How well do first-principles methods describe CsGaS3 (P21/c)?

Band gap. Calculations give 3.66 eV with HSE06, 2.85 eV with r2SCAN+rVV10, 4.62 eV with G₀W₀@r2SCAN, 4.73 eV with DD-r2SCANH with spin-orbit coupling and 2.88 eV with r2SCAN. Experiment gives 2.78 eV (powder, optical absorption edge).